DFT results

## Sr4MgCdP2As2 (Pm)
r2SCANh results
mean atomic volume: 28.2 Å³/atom

## Sn₇Ge₆PbSi₂ (Pm)
LDA results
mean atomic volume: 27.0 Å³/atom

## K₂BeGeCl₆ (R3)
PBEsol results
mean atomic volume: 30.3 Å³/atom

## B7N4P3 (I-4m2)
PET-OMAD-S (machine-learned potential) results
mean atomic volume: 8.1 Å³/atom

## Cu₂CdSnSSe₃ (Cm), +1% uniaxial strain along [010]
HISS results
mean atomic volume: 23.7 Å³/atom

## SrNiSnN (P4/nmm)
PBEsol results
mean atomic volume: 18.0 Å³/atom

## RbK₃Zn₂As₂H₂ (Pm), -3.6% uniaxial strain along [001]
PBEsol results
mean atomic volume: 25.2 Å³/atom

## BaMg₃ (P6₃/mmc)
PBEsol results
mean atomic volume: 32.1 Å³/atom

## In₄PSb₃ (P3m1)
SevenNet-0 (machine-learned potential) results
mean atomic volume: 34.0 Å³/atom

## Cd₃Zn₃SeTe₅ (P3m1), +2% uniaxial strain along [0001]
PBEsol results
mean atomic volume: 30.3 Å³/atom

## Nb₂PdSi₂ (Immm)
HSE06 results
mean atomic volume: 15.1 Å³/atom

## WV₂S₆ (R-3)
r2SCAN+rVV10 results
mean atomic volume: 17.5 Å³/atom

## C₂BrNO (P-1), at 1.5 GPa
HSE06+D3 results
mean atomic volume: 17.4 Å³/atom

## MoZn₃ (P4/mmm)
PBEsol results
mean atomic volume: 14.1 Å³/atom

## MgHfAu₂ (Fm-3m)
r2SCAN+rVV10 results
mean atomic volume: 18.2 Å³/atom

## beryllium oxide (BeO) (Pm-3n)
r2SCAN+D4 results
mean atomic volume: 8.3 Å³/atom
expt.: BeO (P63mc): volume = 6.90 Å³/atom (diffraction)

## Ti3Ir2Pt (P4/mmm), -2.4% biaxial strain in the (001) plane
HSE06 results
mean atomic volume: 14.5 Å³/atom

## Br₃F (Cmc2₁), at 6 GPa
SCAN+rVV10 results
mean atomic volume: 21.4 Å³/atom

## ζ′-Au₅Sn, at 20 GPa
vdW-DF-cx results
mean atomic volume: 16.4 Å³/atom
expt.: Au5Sn (R32) at ambient pressure: volume = 17.88 Å³/atom (diffraction)

## Ag8TeSe3 (P1)
r²SCAN results
mean atomic volume: 20.9 Å³/atom

## Ga2NP (R3m)
r²SCAN results
mean atomic volume: 15.6 Å³/atom

## InAlS₂ (Ima2)
r²SCAN results
mean atomic volume: 24.0 Å³/atom

## Ta₂WCN₂ (Pm)
HSE03+SOC results
mean atomic volume: 11.2 Å³/atom

## ZrRhAl₂ (P4/mmm)
PBEsol results
mean atomic volume: 16.1 Å³/atom

## InSiP (R3m)
MACE-MPA-0 (machine-learned potential) results
mean atomic volume: 24.7 Å³/atom

## silicon carbide (SiC) (P4₂/mnm), +1.6% biaxial strain in the (001) plane
MACE-MPA-0 (machine-learned potential) results
mean atomic volume: 11.3 Å³/atom
expt.: unstrained SiC (R3m): volume = 10.36 Å³/atom (diffraction)

## spinel nickel germanate, at 16 GPa
MS-B86bl results
mean atomic volume: 9.4 Å³/atom

## NbSe₂Br₂ (C2/m)
rVV10 results
mean atomic volume: 26.3 Å³/atom
expt.: volume = 25.58 Å³/atom (293 K, diffraction)

## Rb₂AgRhH₆ (P-3m1)
r2SCAN+D3(BJ)-ATM results
mean atomic volume: 15.9 Å³/atom

## chalcopyrite copper aluminum ditelluride
LDA results
mean atomic volume: 26.4 Å³/atom

## In₃VO₄ (Imm2)
r²SCAN results
mean atomic volume: 18.6 Å³/atom

## CSi₇ (I-42m)
GFN1-xTB (tight binding) results
mean atomic volume: 18.7 Å³/atom